First-principles data

r2SCAN meta-GGA run on Mn2Fe7Si3 (space group P21/m), (101) surface finished: work function = 4.3 eV
r2SCAN meta-GGA run on Hf2N(111) surface (space group Pnnm, #58) finished: work function = 4.0 eV
r2SCAN meta-GGA run on B2 TcTi(221) surface finished: work function = 4.0 eV
r2SCAN meta-GGA run on HfTaTc2 (space group Fm-3m), (110) surface finished: work function = 4.5 eV
r2SCAN meta-GGA run on Fe2BaAs2(103) surface (space group I4/mmm, #139) finished: work function = 3.5 eV [expt.: Fe2BaAs2 (122-type iron arsenide, I4/mmm): work function 1.8 eV ((001) face, photoemission spectroscopy)]
r2SCAN meta-GGA run on PbPd2Mg(331) surface (space group Fm-3m, #225) finished: work function = 4.0 eV
r2SCAN meta-GGA run on Os5Ta4Li(11-1) surface (space group C2/m, #12) finished: work function = 4.2 eV
r2SCAN meta-GGA run on Hf3NaN4(0001) surface (space group R-3m, #166) finished: work function = 2.5 eV
r2SCAN meta-GGA run on AlNi5P(113) surface (space group P4/mmm, #123), non-spin-polarized finished: work function = 4.9 eV
r2SCAN meta-GGA run on RhAl2 (space group Fm-3m), (111) surface finished: work function = 4.2 eV
DFT (PBEsol) run on Y3Ge2(01-15) surface (space group R-3, #148) finished: work function = 3.7 eV
r2SCAN meta-GGA run on In2Pt3(10-12) surface (space group P63/mmc, #194) finished: work function = 4.8 eV
r2SCAN+rVV10 run on RuScBa3AsO4(001) surface (space group P4/nmm, #129) finished: work function = 1.1 eV
r2SCAN meta-GGA run on ordered Cs0.25K0.75(10-10) surface (space group P63/mmc, #194) finished: work function = 2.1 eV
r2SCAN meta-GGA run on Al3CuLa(001) surface (space group P4/nmm, #129) finished: work function = 2.7 eV
r2SCAN meta-GGA run on Mg2Pt4Si (space group P4/mmm), (113) surface finished: work function = 4.8 eV